First-principles data

DFT (r2SCAN) gives Pb at the Sn position (PbSn) in BeCu2SnSe4 [I-4] (1 in 4) a substitutional energy of 0.57 eV. DFT (r2SCAN) predicts that Y6Bi5Te [C2/m] has a formation energy of -1.24 eV per atom. SCAN predicts that dimagnesium carbide(111) [Fm-3m] (15.7 Å film) has an ionization potential of 3.06 eV. HISS predicts that B substituting for C in MgHf2C [R3m] (1 in 7) has a near-Fermi-level density of states (DOS, window half-width ≈ 0.4 eV) of 0.467 states/eV per atom. DFT (PBEsol) gives Sb substituting for Se in MgCdSe2 [P-4m2] (1 in 16) a total spin magnetic moment of the cell of 1 μB and a maximum spin magnetic moment on a single atom of 0.254 μB. TASK gives Ta at the Ti position (TaTi) in ZrTiSnS6 [P3m1] (1 in 4) a theoretical energy gap between occupied and unoccupied states of 0.000 eV. DFT (PBEsol) gives NbTi2C3(10-10) [P-3m1] (10.7 Å film) a γ_surf of 3.97 J/m^2. optB88-vdW gives ordered In0.8Ga0.2P(100) [I-4] (9.1 Å film) (remark: doubtful: it includes the strain energy of another functional's geometry) a γ_surf of 0.94 J/m^2. PBE0 predicts that F at the O position (FO) (6-fold site) in BaNi2Sn2O7 [I4/mmm] (1 in 14) (remark: not the ground state; doubtful: the moment doesn't fit the electron count, so bands are partly filled on this k-mesh) has a theoretical largest gap near EF of 1.645 eV, a theoretical energy gap between occupied and unoccupied states of 0.000 eV, a total spin magnetic moment of the cell of 7.75 μB and a maximum spin magnetic moment on a single atom of 1.702 μB. DFT (PBEsol) predicts that D03 Fe3Ga [Fm-3m] has a near-Fermi-level density of states (DOS, window half-width ≈ 0.4 eV) of 0.995 states/eV per atom, a spin polarisation near the Fermi level of -24.28 % and a maximum spin magnetic moment on a single atom of 2.410 μB. In the lab, it shows an ordered moment of 1.5 μB (for Fe, 298 K, site A). DFT (PBEsol) gives ZrPd2Si2 [Cmc2_1] a volume per atom of 15.6 A^3/atom. DFT (PBEsol) gives CsRbOsO4 [I-4] a softest optical mode frequency at q = 0 (negative if unstable) of 48.45 cm^-1. DFT (PBEsol) gives Sc2In2S [R-3m] (remark: without LO-TO splitting) a highest-frequency Γ mode without LO–TO splitting of 372 cm^-1. DFT (r2SCAN) gives a neutral O vacancy (next to 2 Cu and 1 Hf) in CuInHfO4 [Pmc21] (28-atom cell) an average outward relaxation of the first-neighbor shell around the defect of -0.368 angstrom and a greatest distance moved by any host atom of 0.564 angstrom. PET-OMAD-S+D3(BJ) (machine-learned potential) predicts that InGaBP3 [Cm] has a volume per atom of 17.7 A^3/atom. DFT (PBEsol) predicts that the neutral Bi vacancy (VBi) in Ba4BiP [P4/mmm] (24-atom cell) has a near-Fermi-level density of states (DOS, window half-width ≈ 0.4 eV) of 0.884 states/eV per atom. DFT (r2SCAN) gives the neutral Pb vacancy (VPb) (site 2 of 4) in Pb4SnSe4Te [Cm] (30-atom cell, from the pure elements) a ΔEf of 1.92 eV. r²SCAN+rVV10 gives Hf2AgZn2 [P4/mbm] a formation energy of -0.17 eV per atom. hybrid DFT (HSE06) predicts that YbHg3 [P6_3/mmc] (remark: 4f levels left out) has a theoretical band gap of 0.00 eV. MS-B86bl predicts that a free-standing 2D crystal of Bi2SbGaTe6 [Pm] (2 layers) has a CBM depth below vacuum of 4.77 eV. MACE-MPA-0 (machine-learned potential) predicts that PtCu3 [Fmmm] has a bulk modulus of 156 GPa. DFT (PBEsol) gives boron incorporated on the copper sublattice (site 2 of 2) in enargite-type Cu3PSe4 (8.33% B) (remark: doubtful: this method may have relaxed the cell to another structure than the given one) a theoretical largest gap near EF of 0.374 eV and a theoretical energy gap between occupied and unoccupied states of 0.000 eV. When undoped Cu3PSe4 (Pmn21) is measured, the band gap is 1.35 eV (optical band gap). r²SCAN+rVV10 predicts that Fe4CoSi [P4/mmm] has a net magnetization of 1.94 μ_B/atom. SevenNet-l3i5 (machine-learned potential) predicts that V8CrW3 [C2/m] has a volume per atom of 13.9 A^3/atom. DFT (r2SCAN) predicts that ordered Hf0.5Ti0.5VO4 [Pm] has a theoretical band gap of 0.15 eV. hybrid DFT (HSE06) predicts that ordered In0.2Al0.8As0.6Sb0.4(010) [Cm] (6.3 Å film) has a theoretical min. direct gap of 1.031 eV. hybrid DFT (HSE06) gives the neutral Ti vacancy (VTi) in Ti3Co2Al3 [P-62m] (24-atom cell, from the pure elements) (remark: doubtful: it includes the strain energy of another functional's geometry) a ΔEf of 3.88 eV. DFT (r2SCAN) predicts that neutral antisite Cd on the Ga sublattice (CdGa) in CdGa2SiO6 [P-3m1] (40-atom cell) has an average outward relaxation of the first-neighbor shell around the defect of 0.226 angstrom and a greatest distance moved by any host atom of 0.429 angstrom. DFT (r2SCAN) predicts that MgScCu2 [P6_3/mmc] has a volume per atom of 16.5 A^3/atom. r²SCAN+rVV10 gives Li substituting for Ti in TiCr2 [Fd-3m] (1 in 8) (remark: doubtful: it includes the strain energy of another functional's geometry) a substitutional energy of 3.20 eV. PET-MAD-S 1.6 (machine-learned potential) gives ordered MgZn0.75Cd0.25LaIn [P-43m] a volume per atom of 24.5 A^3/atom. rev-vdW-DF2 predicts that MoRuGe4 [P2_1/m] (remark: doubtful: it includes the strain energy of another functional's geometry) has a formation energy of -0.12 eV per atom.